Within non-SCC DFTB+LJ (tight binding), triclinic C$_{24}$H$_{22}$N$_2$O$_4$ (space group P$\bar{1}$, No. 2) (1.5 GPa) is found to have a calculated min. direct gap of 2.312 eV.

orthorhombic AgCNSe (space group Pnnm, No. 58) (+1.2% biaxial strain parallel to (010)) was studied in HSE12, where its calculated min. direct gap equals 3.454 eV.

monoclinic Ta$_3$NbO$_{10}$ (space group Cm, No. 8) (+0.8% biaxial strain parallel to (001)) was studied in r2SCAN+rVV10, where its calculated min. direct gap equals 2.323 eV.

Within HSE, orthorhombic Cd$_2$SnS$_3$ (space group Immm, No. 71) (remark: doubtful) is found to have a calculated min. direct gap of 1.753 eV.

Within B3PW91, Pb4H6Cl10Si4 (space group P-1) is found to have a calculated min. direct gap of 3.386 eV.

orthorhombic PbMgSe$_2$ (space group Pmc2$_1$, No. 26) was studied in DFT-LDA, where its calculated min. direct gap equals 2.012 eV.

Within r2SCAN+rVV10, trigonal ScGaAlN$_3$ (space group P3m1, No. 156) (shear strain of +5.4% between the [0001] and [11$\bar{2}$0] directions) is found to have a calculated min. direct gap of 2.267 eV.

orthorhombic B$_3$N$_2$P (space group Fmm2, No. 42) (3 GPa) was studied in HSE06+D3(BJ), where its calculated min. direct gap equals 1.228 eV and its median energy of optical excitations equals 5.967 eV.

Within SCAN0, trigonal AlGaN$_2$ (space group P3m1, No. 156) (-2.4% axial strain in the [11$\bar{2}$0] direction) is found to have a calculated min. direct gap of 4.715 eV.

Within HSE, tetragonal rubidium monouranate (space group I4/mmm, No. 139) is found to have a calculated min. direct gap of 3.986 eV.

MgPb4SSe4 (space group I4/m) (-1% biaxial strain in the (001) plane) was studied in DFT-LDA (remark: doubtful: the k-points may have missed a band edge, or a crossing of bands), where its calculated min. direct gap equals 0.854 eV.

Within B1WC, N2S3O2 (space group C2/c) is found to have a calculated min. direct gap of 2.475 eV.

Within HSE, orthorhombic BaAg$_2$SiSe$_2$Te$_2$ (space group Fmm2, No. 42) is found to have a calculated min. direct gap of 1.464 eV.

Within SCAN0, GaAl3SbAs3 (space group P3m1) (+2.4% biaxial strain in the (0001) plane) is found to have a calculated min. direct gap of 1.283 eV.

wurtzite gallium(III) phosphide (space group P6$_3$mc, No. 186) (shear strain of +1.5% between the [1$\bar{1}$00] and [0001] directions) was studied in EV93, where its calculated min. direct gap equals 1.768 eV. Experiment gives GaP (P63mc) a band gap of 2.19 eV (nanostructure, film, 10 K, photoluminescence excitation).

Within GGA-PBEsol, triclinic RbNbI$_5$Cl (space group P1, No. 1) is found to have a calculated min. direct gap of 0.715 eV.